[Boltzmann equation in r2SCAN] ZnInPSe (R3m, #160): coherence fraction κC/(κP + κC) at 300 K from r2SCAN BTE calculations = 0.48 %, ratio of κL in the most conductive direction to that in the least conductive at 300 K (Boltzmann transport, r²SCAN) = 1.15, 300 K lattice thermal conductivity (LTC) in the lowest-κ direction from r2SCAN Boltzmann transport calculations = 13.44 W/(m·K), mean phonon Γ/ω at 300 K (r2SCAN BTE) = 0.77 %, BTE-calculated mean phonon thermal conductivity κph at 300 K using the r²SCAN functional = 14.82 W/(m·K)
[Boltzmann equation in r2SCAN] Cu2ZnIn2S5 (Cm): coherence fraction κC/(κP + κC) at 300 K from r2SCAN BTE calculations = 1.65 %, ratio of κL in the most conductive direction to that in the least conductive at 300 K (Boltzmann transport, r²SCAN) = 1.12, 300 K lattice thermal conductivity (LTC) in the lowest-κ direction from r2SCAN Boltzmann transport calculations = 7.78 W/(m·K), mean phonon Γ/ω at 300 K (r2SCAN BTE) = 2.14 %, average κL (r2SCAN, 300 K) = 8.2 W/(m·K)
[Boltzmann equation in r2SCAN+rVV10] Y3ScS6 (R-3, #148): coherence fraction κC/(κP + κC) at 300 K from r2SCAN BTE calculations = 5.85 %, ratio of κL in the most conductive direction to that in the least conductive at 300 K (Boltzmann transport, r²SCAN) = 1.21, 300 K lattice thermal conductivity (LTC) in the lowest-κ direction from r2SCAN Boltzmann transport calculations = 4.46 W/(m·K), mean phonon Γ/ω at 300 K (r2SCAN BTE) = 1.30 %, mean phonon thermal conductivity κph at 300 K calculated using r2SCAN with van der Waals corrections = 5.1 W/(m·K)
[Boltzmann equation in r2SCAN] K2SiAs2 (Ibam, #72): coherence fraction κC/(κP + κC) at 300 K from r2SCAN BTE calculations = 6.92 %, ratio of κL in the most conductive direction to that in the least conductive at 300 K (Boltzmann transport, r²SCAN) = 3.22, 300 K lattice thermal conductivity (LTC) in the lowest-κ direction from r2SCAN Boltzmann transport calculations = 0.87 W/(m·K), mean phonon Γ/ω at 300 K (r2SCAN BTE) = 2.65 %, average κL (r2SCAN, 300 K) = 1.6 W/(m·K)
[Boltzmann equation in r2SCAN] monoclinic perovskite BiScO3: coherence fraction κC/(κP + κC) at 300 K from r2SCAN BTE calculations = 19.18 %, ratio of κL in the most conductive direction to that in the least conductive at 300 K (Boltzmann transport, r²SCAN) = 1.29, 300 K lattice thermal conductivity (LTC) in the lowest-κ direction from r2SCAN Boltzmann transport calculations = 2.25 W/(m·K), mean phonon Γ/ω at 300 K (r2SCAN BTE) = 2.97 %, average κL (r2SCAN, 300 K) = 2.47 W/(m·K)
[Boltzmann equation in r2SCAN] Ba4OF6 (P42/nmc, #137): coherence fraction κC/(κP + κC) at 300 K from r2SCAN BTE calculations = 7.50 %, ratio of κL in the most conductive direction to that in the least conductive at 300 K (Boltzmann transport, r²SCAN) = 1.16, 300 K lattice thermal conductivity (LTC) in the lowest-κ direction from r2SCAN Boltzmann transport calculations = 3.71 W/(m·K), mean phonon Γ/ω at 300 K (r2SCAN BTE) = 3.23 %, average κL (r2SCAN, 300 K) = 4.11 W/(m·K)
[Boltzmann equation in r2SCAN+rVV10] Mg2HgCdTe4 (I-42m, #121): coherence fraction κC/(κP + κC) at 300 K from r2SCAN BTE calculations = 5.00 %, ratio of κL in the most conductive direction to that in the least conductive at 300 K (Boltzmann transport, r²SCAN) = 1.44, 300 K lattice thermal conductivity (LTC) in the lowest-κ direction from r2SCAN Boltzmann transport calculations = 1.26 W/(m·K), mean phonon Γ/ω at 300 K (r2SCAN BTE) = 2.40 %, mean phonon thermal conductivity κph at 300 K calculated using r2SCAN with van der Waals corrections = 1.63 W/(m·K)
[Boltzmann equation in r2SCAN] RbScTe2 (R-3m, #166): coherence fraction κC/(κP + κC) at 300 K from r2SCAN BTE calculations = 3.50 %, ratio of κL in the most conductive direction to that in the least conductive at 300 K (Boltzmann transport, r²SCAN) = 1.29, 300 K lattice thermal conductivity (LTC) in the lowest-κ direction from r2SCAN Boltzmann transport calculations = 2.22 W/(m·K), mean phonon Γ/ω at 300 K (r2SCAN BTE) = 2.21 %, average κL (r2SCAN, 300 K) = 2.65 W/(m·K)
[Boltzmann equation in r2SCAN+rVV10] MgCdPo2 (R3m): coherence fraction κC/(κP + κC) at 300 K from r2SCAN BTE calculations = 1.89 %, ratio of κL in the most conductive direction to that in the least conductive at 300 K (Boltzmann transport, r²SCAN) = 1.01, 300 K lattice thermal conductivity (LTC) in the lowest-κ direction from r2SCAN Boltzmann transport calculations = 2.67 W/(m·K), mean phonon Γ/ω at 300 K (r2SCAN BTE) = 2.53 %, mean phonon thermal conductivity κph at 300 K calculated using r2SCAN with van der Waals corrections = 2.7 W/(m·K)
[Boltzmann equation in r2SCAN] zinc-blende GaAs (F-43m): coherence fraction κC/(κP + κC) at 300 K from r2SCAN BTE calculations = 0.28 %, ratio of κL in the most conductive direction to that in the least conductive at 300 K (Boltzmann transport, r²SCAN) = 1.00, 300 K lattice thermal conductivity (LTC) in the lowest-κ direction from r2SCAN Boltzmann transport calculations = 44.24 W/(m·K), mean phonon Γ/ω at 300 K (r2SCAN BTE) = 0.47 %, average κL (r2SCAN, 300 K) = 44.2 W/(m·K); vs experimental value: thermal conductivity = 46 W/(m K) (typical value)
[Boltzmann equation in r2SCAN] ZnBeSe2 (I-42d, #122): coherence fraction κC/(κP + κC) at 300 K from r2SCAN BTE calculations = 0.98 %, ratio of κL in the most conductive direction to that in the least conductive at 300 K (Boltzmann transport, r²SCAN) = 1.02, 300 K lattice thermal conductivity (LTC) in the lowest-κ direction from r2SCAN Boltzmann transport calculations = 17.72 W/(m·K), mean phonon Γ/ω at 300 K (r2SCAN BTE) = 0.55 %, BTE-calculated mean phonon thermal conductivity κph at 300 K using the r²SCAN functional = 17.85 W/(m·K)
[Boltzmann equation in r2SCAN+rVV10] Cu2CdGeTe4 (I-42m): coherence fraction κC/(κP + κC) at 300 K from r2SCAN BTE calculations = 1.64 %, ratio of κL in the most conductive direction to that in the least conductive at 300 K (Boltzmann transport, r²SCAN) = 1.28, 300 K lattice thermal conductivity (LTC) in the lowest-κ direction from r2SCAN Boltzmann transport calculations = 4.33 W/(m·K), mean relative phonon linewidth at 300 K (dispersion-corrected r2SCAN) = 1.7 %, BTE-calculated mean phonon thermal conductivity κph at 300 K using the r²SCAN functional = 5.14 W/(m·K)
[Boltzmann equation in r2SCAN+rVV10] beta-Ga2Se3 (Cc): coherence fraction κC/(κP + κC) at 300 K from r2SCAN BTE calculations = 1.64 %, ratio of κL in the most conductive direction to that in the least conductive at 300 K (Boltzmann transport, r²SCAN) = 1.48, 300 K lattice thermal conductivity (LTC) in the lowest-κ direction from r2SCAN Boltzmann transport calculations = 4.30 W/(m·K), mean phonon Γ/ω at 300 K (r2SCAN BTE) = 0.93 %, mean phonon thermal conductivity κph at 300 K calculated using r2SCAN with van der Waals corrections = 5.24 W/(m·K); vs experimental value: Ga2Se3 (defect zinc blende, F-43m): thermal conductivity = 0.51 W/(m K) (lattice part)
[Boltzmann equation in r2SCAN+rVV10] MgHgCd2S4 (I-42m): coherence fraction κC/(κP + κC) at 300 K from r2SCAN BTE calculations = 5.00 %, ratio of κL in the most conductive direction to that in the least conductive at 300 K (Boltzmann transport, r²SCAN) = 1.28, 300 K lattice thermal conductivity (LTC) in the lowest-κ direction from r2SCAN Boltzmann transport calculations = 1.64 W/(m·K), mean phonon Γ/ω at 300 K (r2SCAN BTE) = 1.90 %, BTE-calculated mean phonon thermal conductivity κph at 300 K using the r²SCAN functional = 1.95 W/(m·K)
[Boltzmann equation in r2SCAN+rVV10] Mg2In2Se4S (P-3m1, #164): coherence fraction κC/(κP + κC) at 300 K from r2SCAN BTE calculations = 6.29 %, mean relative phonon linewidth at 300 K (dispersion-corrected r2SCAN) = 5.5 %
[Boltzmann equation in r2SCAN] Ca2Ti3O8 (C2/m, #12): coherence fraction κC/(κP + κC) at 300 K from r2SCAN BTE calculations = 25.93 %, κL,max/κL,min (r2SCAN, 300 K) = 1.2, r2SCAN phonon thermal conductivity κph in the direction of poorest heat conduction at 300 K = 2.77 W/(m·K), mean relative phonon linewidth at 300 K (r2SCAN) = 7.1 %, BTE-calculated mean phonon thermal conductivity κph at 300 K using the r²SCAN functional = 3.06 W/(m·K)
[Boltzmann equation in r2SCAN] MgBeTe2 (I-42d, #122): coherence fraction κC/(κP + κC) at 300 K from r2SCAN BTE calculations = 0.71 %, ratio of κL in the most conductive direction to that in the least conductive at 300 K (Boltzmann transport, r²SCAN) = 1.15, 300 K lattice thermal conductivity (LTC) in the lowest-κ direction from r2SCAN Boltzmann transport calculations = 14.61 W/(m·K), mean phonon Γ/ω at 300 K (r2SCAN BTE) = 0.50 %, BTE-calculated mean phonon thermal conductivity κph at 300 K using the r²SCAN functional = 16.02 W/(m·K), average lattice thermal conductivity at 300 K for a grain size of 20 nm (r2SCAN) = 3.09 W/(m·K)
[Boltzmann equation in r2SCAN+rVV10] Ga4SnSb2Te (I-42m, #121): coherence fraction κC/(κP + κC) at 300 K from r2SCAN BTE calculations = 1.00 %, ratio of κL in the most conductive direction to that in the least conductive at 300 K (Boltzmann transport, r²SCAN) = 1.12, 300 K lattice thermal conductivity (LTC) in the lowest-κ direction from r2SCAN Boltzmann transport calculations = 13.34 W/(m·K), mean phonon Γ/ω at 300 K (r2SCAN BTE) = 0.70 %, BTE-calculated mean phonon thermal conductivity κph at 300 K using the r²SCAN functional = 14.38 W/(m·K), average lattice thermal conductivity at 300 K for a grain size of 20 nm (r2SCAN+rVV10) = 2.81 W/(m·K)
[Boltzmann equation in r2SCAN+rVV10] InSb3Se6 (P21/m, #11): coherence fraction κC/(κP + κC) at 300 K from r2SCAN BTE calculations = 17.15 %, mean phonon Γ/ω at 300 K (r2SCAN BTE) = 4.16 %, BTE-calculated mean phonon thermal conductivity κph at 300 K using the r²SCAN functional = 1.04 W/(m·K), average lattice thermal conductivity at 300 K for a grain size of 20 nm (r2SCAN+rVV10) = 0.663 W/(m·K)
[Boltzmann equation in r2SCAN+rVV10] ordered AlSb0.5As0.5 (I-42d, #122): coherence fraction κC/(κP + κC) at 300 K from r2SCAN BTE calculations = 0.54 %, ratio of κL in the most conductive direction to that in the least conductive at 300 K (Boltzmann transport, r²SCAN) = 1.08, 300 K lattice thermal conductivity (LTC) in the lowest-κ direction from r2SCAN Boltzmann transport calculations = 39.61 W/(m·K), mean phonon Γ/ω at 300 K (r2SCAN BTE) = 0.24 %, BTE-calculated mean phonon thermal conductivity κph at 300 K using the r²SCAN functional = 41.73 W/(m·K)
[Boltzmann equation in r2SCAN] BaZn2Si2O7 (Cmcm, #63): coherence fraction κC/(κP + κC) at 300 K from r2SCAN BTE calculations = 11.48 %, ratio of κL in the most conductive direction to that in the least conductive at 300 K (Boltzmann transport, r²SCAN) = 1.71, r2SCAN phonon thermal conductivity κph in the direction of poorest heat conduction at 300 K = 1.98 W/(m·K), mean phonon Γ/ω at 300 K (r2SCAN BTE) = 2.35 %, BTE-calculated mean phonon thermal conductivity κph at 300 K using the r²SCAN functional = 2.76 W/(m·K)
[Boltzmann equation in r2SCAN] CdRuO4 (P2/c, #13): coherence fraction κC/(κP + κC) at 300 K from r2SCAN BTE calculations = 16.73 %, mean relative phonon linewidth at 300 K (r2SCAN) = 5.1 %
[Boltzmann equation in r2SCAN] ordered Hf0.25Zr0.75O2 (P1, #1): coherence fraction κC/(κP + κC) at 300 K from r2SCAN BTE calculations = 5.62 %, ratio of κL in the most conductive direction to that in the least conductive at 300 K (Boltzmann transport, r²SCAN) = 1.15, 300 K lattice thermal conductivity (LTC) in the lowest-κ direction from r2SCAN Boltzmann transport calculations = 7.69 W/(m·K), mean relative phonon linewidth at 300 K (r2SCAN) = 1.8 %, average κL (r2SCAN, 300 K) = 8.12 W/(m·K)
[Boltzmann equation in r2SCAN+rVV10] Mg2HgCdSe4 (I-42m): coherence fraction κC/(κP + κC) at 300 K from r2SCAN BTE calculations = 5.80 %, ratio of κL in the most conductive direction to that in the least conductive at 300 K (Boltzmann transport, r²SCAN) = 1.72, 300 K lattice thermal conductivity (LTC) in the lowest-κ direction from r2SCAN Boltzmann transport calculations = 1.28 W/(m·K), mean phonon Γ/ω at 300 K (r2SCAN BTE) = 2.54 %, BTE-calculated mean phonon thermal conductivity κph at 300 K using the r²SCAN functional = 1.90 W/(m·K)
[Boltzmann equation in r2SCAN] Ba2YGaTe5 (Cmc21, #36): coherence fraction κC/(κP + κC) at 300 K from r2SCAN BTE calculations = 8.65 %, ratio of κL in the most conductive direction to that in the least conductive at 300 K (Boltzmann transport, r²SCAN) = 4.38, 300 K lattice thermal conductivity (LTC) in the lowest-κ direction from r2SCAN Boltzmann transport calculations = 0.51 W/(m·K), mean phonon Γ/ω at 300 K (r2SCAN BTE) = 1.76 %, average κL (r2SCAN, 300 K) = 1.17 W/(m·K)
[Boltzmann equation in r2SCAN+rVV10] beta-InSe (P63/mmc, #194): coherence fraction κC/(κP + κC) at 300 K from r2SCAN BTE calculations = 0.43 %, ratio of κL in the most conductive direction to that in the least conductive at 300 K (Boltzmann transport, r²SCAN) = 7.18, 300 K lattice thermal conductivity (LTC) in the lowest-κ direction from r2SCAN Boltzmann transport calculations = 1.68 W/(m·K), mean phonon Γ/ω at 300 K (r2SCAN BTE) = 0.90 %, BTE-calculated mean phonon thermal conductivity κph at 300 K using the r²SCAN functional = 8.58 W/(m·K); vs experimental value: InSe (R3m): thermal conductivity = 0.76 W/(m K) (along c, 295 K, time-domain thermoreflectance)
[Boltzmann equation in r2SCAN] Cr4GeSe8 (F-43m, #216): coherence fraction κC/(κP + κC) at 300 K from r2SCAN BTE calculations = 1.70 %, mean phonon Γ/ω at 300 K (r2SCAN BTE) = 0.88 %
[Boltzmann equation in r2SCAN] CrSbO4 (I41md): coherence fraction κC/(κP + κC) at 300 K from r2SCAN BTE calculations = 1.34 %, mean relative phonon linewidth at 300 K (r2SCAN) = 0.6 %
[Boltzmann equation in r2SCAN] AgMg2InTe4 (I-42m, #121): coherence fraction κC/(κP + κC) at 300 K from r2SCAN BTE calculations = 2.43 %, κL,max/κL,min (r2SCAN, 300 K) = 1.05, r2SCAN phonon thermal conductivity κph in the direction of poorest heat conduction at 300 K = 2.75 W/(m·K), mean relative phonon linewidth at 300 K (r2SCAN) = 1.5 %, BTE-calculated mean phonon thermal conductivity κph at 300 K using the r²SCAN functional = 2.85 W/(m·K)
[Boltzmann equation in r2SCAN+rVV10] ordered InAs0.5P0.5 (I-42d, #122): coherence fraction κC/(κP + κC) at 300 K from r2SCAN BTE calculations = 0.67 %, ratio of κL in the most conductive direction to that in the least conductive at 300 K (Boltzmann transport, r²SCAN) = 1.05, 300 K lattice thermal conductivity (LTC) in the lowest-κ direction from r2SCAN Boltzmann transport calculations = 33.79 W/(m·K), mean phonon Γ/ω at 300 K (r2SCAN BTE) = 0.79 %, BTE-calculated mean phonon thermal conductivity κph at 300 K using the r²SCAN functional = 34.97 W/(m·K)
[Boltzmann equation in r2SCAN] SrSiO3 (R-3m): coherence fraction κC/(κP + κC) at 300 K from r2SCAN BTE calculations = 6.47 %, κL,max/κL,min (r2SCAN, 300 K) = 1.2, r2SCAN phonon thermal conductivity κph in the direction of poorest heat conduction at 300 K = 7.60 W/(m·K), mean relative phonon linewidth at 300 K (r2SCAN) = 1.8 %, BTE-calculated mean phonon thermal conductivity κph at 300 K using the r²SCAN functional = 8.10 W/(m·K)
[Boltzmann equation in r2SCAN+rVV10] AgCuZnGeTe4 (I-4, #82): coherence fraction κC/(κP + κC) at 300 K from r2SCAN BTE calculations = 2.64 %, mean phonon Γ/ω at 300 K (r2SCAN BTE) = 2.08 %